DFT results

Task: estimate the r²SCAN+D4 result for an AlSbTeO₆(101̄0) slab (space group P312).
Answer: γ_surf 1.01 J/m²

Task: estimate the r2SCAN meta-GGA result for the (010) surface of GaZrF7 (space group Cmme).
Answer: adsorption energy of undissociated CH₄ with the run's XC functional -0.25 eV

Q: What does HSE06 hybrid DFT give for Ba₂NbAs₃ (space group Pnma)?
A: The calculated minimum direct energy gap is 1.34 eV.

Task: estimate the r2SCAN meta-GGA result for SrSc₅Ru₄ (space group P4/nmm).
Answer: E_form -0.46 eV atom⁻¹

Q: What does RPBE give for an Y₂PdSe(010) slab (space group Cmcm)?
A: The Ead of H using RPBE is 0.39 eV, the Ead of S using RPBE is -0.91 eV and the RPBE adsorption energy of H relative to that of S is 1.30 eV.

Task: estimate the r2SCAN meta-GGA result for α-silicon nitride (space group P31c).
Answer: magnetization M 0.00 μ_B/atom

Task: estimate the r²SCAN+rVV10 result for BaSnN2 (space group Cmce).
Answer: density 6.09 g/cm^3, decomposition energy ΔEd (compound minus competing phases) 111 meV atom⁻¹ and cohesive energy (E_coh) 4.28 eV atom⁻¹

Task: estimate the r²SCAN+rVV10 result for Cd₃Be₁₂PoTe₁₄ (space group Imm2).
Answer: calculated band gap 1.56 eV

Q: What does r²SCAN+rVV10 give for KNaBiS₂ (space group P1̄)?
A: The E_form is -0.93 eV atom⁻¹.

Task: estimate the r2SCAN meta-GGA result for CaY2Be2P4ON10 (space group Cmm2).
Answer: average volume per atom 10.8 Å³/atom

Measurements on MgF2 (P42/mnm) find a band gap of 12.4 eV (reflectance).
Task: estimate the HSE06 hybrid DFT result for fluorite-type MgF2 (space group Fm-3m).
Answer: calculated band gap 8.78 eV

Task: estimate the r2SCAN meta-GGA result for Mg2V5B12 (space group R-3m).
Answer: E_form -0.62 eV atom⁻¹